Calculated properties

We ran DFT (r2SCAN) on Sn$_{2}$Ba$_{6}$NBr (space group I4/m, No. 87) and found that its mean atomic volume is 39.2 A^3/atom.

When PbCdSiS4 (space group Pnma) is calculated with r2SCAN+rVV10, the mean atomic volume is 24.1 A^3/atom.

When Gd$_{2}$SbO$_{2}$ (space group Cmce, No. 64) is calculated with DFT (r2SCAN), the mean atomic volume is 20.6 A^3/atom.

When Cu3Ga5Al3 (space group I4mm) is calculated with DFT (r2SCAN), the mean atomic volume is 15.3 A^3/atom.

We ran DFT (r2SCAN) on Au$_{3}$WTa$_{2}$ (space group P4/mmm, No. 123) and found that its mean atomic volume is 17.2 A^3/atom.

We ran DFT (r2SCAN) on Fe$_{4}$N (space group I4/mmm, No. 139) and found that its mean atomic volume is 10.7 A^3/atom. In experiments on Fe4N (P-43m), the volume is 10.89 Å³/atom (diffraction).

When ThTe$_{2}$O$_{6}$ (space group P2$_{1}$/c, No. 14) is calculated with r2SCAN+rVV10, the mean atomic volume is 15.8 A^3/atom.

We ran hybrid DFT (HSE06) on GaInZnGeN$_{4}$ (space group I-4, No. 82) and found that its mean atomic volume is 12.3 A^3/atom.

We ran r2SCAN+rVV10 on MnY2Te7 (space group No. 63) and found that its mean atomic volume is 30.4 A^3/atom.

We ran r2SCAN+U on Ni$_{3}$Zn$_{10}$O$_{16}$ (space group Cmce, No. 64) and found that its mean atomic volume is 10.0 A^3/atom.

We ran DFT (r2SCAN) on In$_{2}$Te$_{3}$Se$_{2}$ (space group Cc, No. 9) and found that its mean atomic volume is 34.4 A^3/atom.

When ThGd$_{2}$CaAs$_{4}$ (space group P2/m, No. 10) is calculated with r2SCAN+rVV10, the mean atomic volume is 26.1 A^3/atom.